Calculated properties

compound & space group & system & measured & method & result \\
\hline
A15 V3Sn & - & -0.5% uniaxial strain along [110] & unstrained V3Sn (Pm-3n): volume = 14.99 Å³/atom (diffraction) & HSE06 hybrid DFT & volume per atom 14.8 Å³ per atom \\
K3ClBr2 & P-3m1 & at 0.5 GPa & - & HSE06 hybrid DFT & calculated band gap E_g 5.80 eV \\
cubic PtAlSi & F-43m, cubic & - & - & PET-OMAD-S (machine-learned potential) & Hill-averaged shear modulus G_H 34.83 GPa; aggregate Young's modulus Y (VRH) 96.80 GPa; C11 173.8 GPa; C12 132.0 GPa; C44 49.09 GPa; VRH Poisson's ratio 0.390 \\
triclinic KSeO4 & P-1, triclinic & - & - & DFT-LDA & conduction-band effective mass 1.32 m_0 \\